{"compound": "SnSi3", "space_group": "R-3m", "method": "r²SCAN", "density of states within about 0.4 eV of the Fermi energy [states/eV per atom]": 0.070}
{"compound": "NbSi₂C₃", "space_group": "R3", "system": "P(C) (site 2 of 4), 1 in 12", "method": "r²SCAN", "density of states within about 0.4 eV of the Fermi energy [states/eV per atom]": 0.282}
{"compound": "vanadium silicide VSi₂", "system": "slab cut parallel to the (0001) plane, about 8 Å thick, with Ta for the outermost V", "method": "PBEsol", "work function Φ [eV]": 3.94}
{"compound": "PdAl₂ intermetallic", "space_group": "Fm3̄m", "system": "(111)-oriented surface, 13.7 Å film", "method": "AM05", "density of states within about 0.2 eV of the Fermi energy [states/eV per atom]": 0.403}
{"compound": "Fe₂PtNi intermetallic", "space_group": "Pmmm", "system": "(110)-oriented surface, 4.2 Å film", "method": "LDA", "work function Φ [eV]": 5.03}
{"compound": "AuCuBi", "space_group": "P4/nmm", "system": "(100) surface, 8.4 Å film", "method": "MACE-MPA-0 (machine-learned potential)", "surface energy γ [J m⁻²]": 0.58}
{"compound": "clausthalite (PbSe)", "system": "(001)-oriented surface, 9.3 Å film", "measured": "bulk PbSe (Fm-3m): band gap 0.27 eV (powder, diffuse reflectance)", "method": "WC", "computed band gap [eV]": 0.80}
{"compound": "Au₂CuIn intermetallic", "space_group": "P4/mmm", "system": "Va(In)⁰, under +1% of biaxial strain in the (001) plane, 32-atom cell", "method": "PBE", "density of states within about 0.4 eV of the Fermi energy [states/eV per atom]": 0.319}
{"compound": "orthorhombic Sb₂Se₃", "space_group": "Pnma", "measured": "a = 11.788, b = 3.979, c = 11.635 Å (300 K, powder XRD, on the paper's own axes)", "method": "r²SCAN+D3(BJ)", "cell parameter a [Å]": 12.02, "unit-cell edge length b [Å]": 3.984, "c-axis lattice parameter [Å]": 11.57}
{"compound": "α-GeS", "system": "2D sheet, 1 layer", "measured": "GeS (Pnma): band gap 1.6 eV (nanostructure, 60 layers, absorption edge)", "method": "HSE06", "computed band gap [eV]": 2.35}
{"compound": "4H-Ge", "system": "(0001)-oriented surface, 6.6 Å film, hydrogen-capped", "method": "vdW-DF-C09", "IP [eV]": 4.60}
{"compound": "PdAgCuIn intermetallic", "space_group": "P3m1", "system": "(112̄0)-oriented surface, 7.6 Å film", "method": "PET-OMat-S (machine-learned potential)", "surface energy γ [J m⁻²]": 0.61}
{"compound": "niobium molybdenum nitride Nb₂MoN₃", "space_group": "P6̄m2", "system": "Ta(Nb), 1 in 8", "method": "PBE", "density of states within about 0.4 eV of the Fermi energy [states/eV per atom]": 0.312}
{"compound": "aluminum selenide Al₂Se₃", "space_group": "Cc", "system": "(010)-oriented surface, 6.7 Å film", "method": "SCAN", "IP [eV]": 6.15}
{"compound": "CoAs", "space_group": "Pnma", "system": "(001) surface, 5.9 Å film", "method": "LDA", "density of states within about 0.2 eV of the Fermi energy [states/eV per atom]": 0.666, "largest local spin magnetic moment μ_spin [μ_B]": 0.000}
{"compound": "MgAu2TiGe2", "space_group": "R3m", "system": "Sb substituting for Ge (10-fold site), 1 in 8", "method": "MACE-MPA-0+D3(BJ) (machine-learned potential)", "ΔE_sub [eV]": -0.04}